Within PET-OMAD-S (machine-learned potential), HfGeW2Si2 in Amm2 is found to have a volume of 15.3 Å³ per atom.
Within HSE06, Mo5Ge3 in I4/mcm (+0.75% shear strain between [100] and [001]) is found to have an average DOS within approximately ±0.4 eV of the Fermi level of 0.482 states/eV per atom, a total energy per atom referenced to zero strain of 0.257 meV atom⁻¹ and a τ of 0.741 GPa.
Within mBEEF, KCoO$_{2}$ in P6$_{3}$/mmc is found to have a calculated band gap of 2.12 eV.
Cs$_{2}$PbHfSe$_{4}$ in P2/m was studied in HSE06, where its formation energy from the elements equals -1.24 eV atom⁻¹.
Within r2SCAN, LiY$_{2}$RuO$_{6}$ in P2$_{1}$/c (remark: doubtful) is found to have an effective mass of electrons of 1.92 m₀.
Within LDA, Ba2PdSe in R-3m is found to have a min. optical phonon freq. at Γ (imag. as negative) of 67.14 cm⁻¹.
Experiment gives CaMoO4 (I41/a) a band gap of 3.87 eV (powder, optical band gap). scheelite-type calcium molybdate was studied in evGW0@r²SCAN, where its calculated direct band gap equals 6.100 eV.
FeV$_{2}$S$_{6}$ in C2/m (+2% uniaxial strain along [010]) was studied in rev-vdW-DF2, where its volume equals 16.9 Å³ per atom.
TiWPt$_{2}$Al$_{4}$ in Pmm2 (-3% biaxial strain in the (001) plane) was studied in r2SCAN, where its volume equals 14.6 Å³ per atom.
Within WC, NaHgTe in C2/m is found to have a volume of 31.4 Å³ per atom.
Within rev-vdW-DF2, Ti$_{2}$VSnSe$_{8}$ in P3m1 is found to have an average DOS within approximately ±0.4 eV of the Fermi level of 0.470 states/eV per atom, a spin polarisation near the Fermi level of 32.80 % and a maximum local spin moment of 1.229 μB.
Within PBEsol+DMFT, MoCuO$_{4}$ in Cmmm is found to have a largest persistent d-electron local moment in the paramagnet of 0.822 μB and a largest instantaneous d-electron local moment of 1.524 μB.
Within MGGAC, C$_{7}$H$_{7}$NO$_{2}$S$_{4}$ in P2$_{1}$/c is found to have an effective mass of electrons of 3.22 m₀.
Within HSE06, Pd2CrTe4 in C2/m (spins parallel) (remark: doubtful) is found to have a magnetic moment per atom of 0.38 μB/atom.
CaMgTl2Al in I-4m2 was studied in MACE-MPA-0 (machine-learned potential), where its K$_{0}$ equals 37 GPa.
Within r2SCAN, RhAgCuAl$_{5}$ in P3m1 is found to have a lattice parameter along the a axis of 4.253 Å, a lattice constant c of 7.887 Å, a ρ of 5.500 g/cm^3 and an average nearest-neighbor distance of 2.495 Å.